Computed values

formula & space group & case & theory & result & experiment \\
\hline
AlIn$_3$P$_3$As & #47 & - & GGA-PBE & a-axis length 3.850 Å; b 5.517 Å; unit-cell parameter c 7.832 Å; density ρ 5.383 g/cc; average nearest-neighbor distance 2.657 Å & - \\
TiZrPb$_2$O$_6$ & #107 & - & GGA-PBEsol & a-axis length 5.663 Å; unit-cell parameter c 8.313 Å; density ρ 8.090 g/cc; average nearest-neighbor distance 2.046 Å & - \\
WMg$_2$B$_6$ & #191 & - & GGA-PBEsol & a-axis length 3.012 Å; unit-cell parameter c 10.48 Å; density ρ 5.995 g/cc; average nearest-neighbor distance 1.970 Å; distance from magnesium to the closest atom in its first coordination shell 2.439 Å; distance from Mg to its farthest first-shell neighbor 2.543 Å & - \\
In4PAs2Sb & Amm2 & - & GGA-PBE & a-axis length 4.413 Å; b 8.854 Å; unit-cell parameter c 12.48 Å; density ρ 5.188 g/cc; average nearest-neighbor distance 2.656 Å; distance from indium to the closest atom in its first coordination shell 2.617 Å & - \\
MoWNb$_2$O$_8$ & #12 & +0.8% biaxial strain in the (100) plane & GGA-PBE & a-axis length 9.842 Å; b 5.692 Å; unit-cell parameter c 5.012 Å; density ρ 7.020 g/cc; average nearest-neighbor distance 2.010 Å; distance from molybdenum to the closest atom in its first coordination shell 2.006 Å & - \\
TbCo3Ni2Ge & No. 194 & - & GGA-PBE & a-axis length 4.769 Å; unit-cell parameter c 19.16 Å & - \\
TaNb4C5 & C2/m & - & GGA-PBEsol & a-axis length 10.43 Å; b 3.143 Å; unit-cell parameter c 7.706 Å; density ρ 9.251 g/cc; average nearest-neighbor distance 2.212 Å; interaxial angle β in the conventional cell 119.5 ° & - \\
TiHfN$_2$ & #12 & - & r²SCAN & a-axis length 5.380 Å; b 9.336 Å; unit-cell parameter c 5.380 Å; density ρ 9.945 g/cc; average nearest-neighbor distance 2.177 Å; interaxial angle β in the conventional cell 109.4 ° & - \\
AlB$_5$N$_6$ & #155 & +2% biaxial strain in the (0001) plane & PBE+D3(BJ) & a-axis length 4.617 Å; unit-cell parameter c 19.34 Å; density ρ 2.303 g/cc; average nearest-neighbor distance 1.516 Å; distance from aluminum to the closest atom in its first coordination shell 1.764 Å; distance from Al to its farthest first-shell neighbor 1.764 Å & - \\
PtSrAs & #194 & -2.4% uniaxial strain along [1-100] & GGA-PBE & a-axis length 4.233 Å; unit-cell parameter c 9.144 Å; density ρ 8.222 g/cc; average nearest-neighbor distance 2.740 Å; distance from arsenic to the closest atom in its first coordination shell 2.454 Å; distance from As to its farthest first-shell neighbor 2.473 Å & unstrained PtSrAs (P63/mmc): a = 4.245, c = 8.951 Å (single crystal, 298 K, single-crystal X-ray diffraction) \\
TaTi$_3$Si$_4$ & #47 & -2.4% uniaxial strain along [001] & GGA-PBEsol & a-axis length 3.597 Å; b 4.357 Å; unit-cell parameter c 7.374 Å; density ρ 6.278 g/cc; average nearest-neighbor distance 2.567 Å; distance from tantalum to the closest atom in its first coordination shell 2.604 Å & - \\
MgZnO2 & P-4m2 & - & DFT-LDA & a-axis length 3.216 Å; unit-cell parameter c 4.428 Å; density ρ 4.411 g/cc; average nearest-neighbor distance 1.950 Å; distance from zinc to the closest atom in its first coordination shell 1.958 Å; distance from Zn to its farthest first-shell neighbor 1.958 Å & - \\